Computed values

GaAl2PSb2(100) slab [Imm2, orthorhombic], 8.4 Å thick by vdW-DF2 -> E_vac − E_VBM 5.1 eV
SrCaNI(11-20) slab [R-3m, rhombohedral], 3.9 Å thick by PBEsol+D3(BJ) -> E_vac − E_VBM 2.7 eV
YInSe2(11-20) slab [R3m, rhombohedral], 8.1 Å thick by DFT (PBEsol) -> E_vac − E_VBM 4.5 eV
LiAg3Cl4(100) slab [I-42m, tetragonal], 11.6 Å thick by WC -> E_vac − E_VBM 7.4 eV
tin monosulfide (SnS) [I4/m, tetragonal], (100) surface plane, 5.5 Å thick by HISS -> E_vac − E_VBM 5.5 eV; vs lab value: SnS (Pnma): ionisation energy 4.71 eV (single crystal, (100) face, XPS valence band edge and secondary electron cutoff)
In2AlP3 [Cm], (010) surface, 18.3 Å film by DFT (r2SCAN) -> E_vac − E_VBM 5.6 eV
K3OBr(100) slab [P4/mbm, tetragonal], 10.9 Å thick by r2SCAN+D3(BJ)-ATM -> E_vac − E_VBM 1.5 eV
SrZrPI(11-20) slab [R3m, rhombohedral], 8.1 Å thick by HSE12 (remark: doubtful) -> E_vac − E_VBM 2.4 eV